DFT results

Er5Ni2In intermetallic in I4/mcm, no. 140 | r²SCAN | crystallographic density Dx: 9.40 g/cm3 | energy above the lowest-energy combination of other phases: 29 meV atom⁻¹
scandium digermanide in Cmcm, no. 63, (130) slab | r²SCAN | surface energy σ: 1.07 J/m2
NaZnMoO5H in Pnma, no. 62 | r2SCAN+rVV10 | formation energy: -1.92 eV atom⁻¹
ErRu2Si2 in I4/mmm | r²SCAN | compression modulus: 167 GPa
WMoS8 in P1, start: r²SCAN, carriers: holes | G₀W₀@r2SCAN | G0W0 hole effective mass along the lightest direction: 0.34 mₑ | assured hole density-of-states effective mass (G0W0): 0.66 mₑ | hole Fermi-surface complexity factor from one-shot GW: 1.3 | assured Nv*K* for holes from single-shot GW: 1.3
Hf3TiNi2Pd2Ge4 in Cmm2, (001) surface, no spin | r²SCAN (remark: may be polar) | surface energy σ: 1.78 J/m2
Ca2C12As in P-3m1 | r²SCAN | volume: 12.0 A^3/atom
barium yttrium zirconium nitride (BaYZrN3) in C2/c, no. 15 | G0W0 with the Wannier-Mott model (from r2SCAN) (remark: with the binding by the Wannier-Mott model) | calculated optical gap E_opt from G_0W_0 plus the Bethe-Salpeter equation: 2.37 eV | lowest direct exciton energy (G0W0+BSE): 2.42 eV
gallium sesquioxide in R-3, no. 148 | r²SCAN | magnetization M: 0.00 μ_B/atom
strontium titanium antimonide (Sr3TiSb) in P4/nmm, no. 129 | r²SCAN | calculated electronic band gap: 0.00 eV
Y2PtB3C3Bi in R3, no. 146 | r²SCAN | magnetization M: 0.00 μ_B/atom
ThHg2 in P63/mmc | r²SCAN | formation energy: -0.37 eV atom⁻¹
lithium magnesium copper germanide (LiMg4Cu4Ge4) in P-43m, no. 215 | GGA-PBEsol | crystallographic density Dx: 5.20 g/cm3 | energy above the lowest-energy combination of other phases: 47 meV atom⁻¹ | electronic density of states at the Fermi level N(EF): 0.29 per eV per atom
rubidium tin phosphide (Rb5SnP3) in Pnma, no. 62 | r²SCAN | electronic dielectric permittivity εel (r2SCAN meta-GGA): 4.98
manganese chromium oxide (Mn3CrO4) in Cmmm, no. 65 | r2SCAN+U | volume: 11.0 A^3/atom
SnGe2Se3 in P3m1, no. 156 | r2SCAN+rVV10 | formation energy: -0.26 eV atom⁻¹
GaBa3Te4I in I4/mcm, no. 140 | SCAN | calculated electronic band gap: 1.56 eV
Ca2HBr2F in P-4m2, no. 115, start: r²SCAN | G₀W₀@r2SCAN | lowest direct QP gap from one-shot GW starting from r2SCAN: 7.13 eV | Eg,dir − Eg (G0W0 on r2SCAN): 0.00 eV
Na6SrCaFe4P6O24 in R-3, no. 148 | r2SCAN+U | compression modulus: 100 GPa
Ba3LaAlTiO8 in Pc | HSE06 | calculated electronic band gap: 5.51 eV
BaSr3Ti4O12 in I4mm | HSE06 | calculated Eg (with SOC): 3.34 eV; vs experiment: Ba0.25Sr0.75TiO3 (alloy, Pm-3m): band gap = 3.4 eV (film, UV-vis spectrophotometry)
TaNbMo2C2N2 in P3m1 | r²SCAN | volume: 10.5 A^3/atom
potassium bismuth telluride (KBiTe2) in R-3m, no. 166 | r2SCAN+rVV10 | shear modulus: 18 GPa | elastic modulus: 44 GPa
caesium iodate in Pmn21, no. 31 | r²SCAN | shear modulus: 15 GPa | elastic modulus: 36 GPa